tetragonal AsFe2 was studied in PBE, where its cell volume per atom equals 13.0 Å3/atom. Measurements on AsFe2 (P4/nmm) find a volume of 13.10 Å³/atom (diffraction).
Within PET-MAD-S 1.6 (machine-learned potential), beta-Mg2Si is found to have a longitudinal wave speed cL in a polycrystal of 7.951 km s⁻¹, a polycrystalline transverse sound velocity of 4.957 km s⁻¹ and a Debye temperature (elastic) of 588.1 K. In the lab, it shows a Debye temperature of 450 K (300 K).
hcp Pt(10-10) surface (7.2 Å film) was studied in PBEsol (remark: doubtful), where its D(E) averaged from about 0.4 eV below to about 0.4 eV above EF equals 1.551 states/eV per atom.
ReTe2 [Pa-3] was studied in PBEsol (remark: doubtful: it includes the strain energy of another functional's geometry), where its formation enthalpy equals 0.21 eV/atom.